half-Heusler TiPdSn
functional: r2SCAN
cell volume per atom: 19.6 Å³/atom

NaNi₃O₅ in #62
functional: r2SCAN
cell volume per atom: 9.9 Å³/atom

KBaAlH₆ in #62
functional: r2SCAN
cell volume per atom: 13.8 Å³/atom

MnAl₂Si in #194
functional: OFR2
cell volume per atom: 13.5 Å³/atom

C₆O₂F₄ in #14
functional: r²SCAN+rVV10
cell volume per atom: 11.5 Å³/atom
experimental value: volume = 12.27 Å³/atom (100 K, diffraction)

BaGa₂GeSe₆ in #1
functional: HSE06
cell volume per atom: 27.6 Å³/atom

ZnRhF6 in R-3
functional: r2SCAN
cell volume per atom: 12.2 Å³/atom

CoTi₅Se₁₀ in #2
functional: r2SCAN
cell volume per atom: 20.8 Å³/atom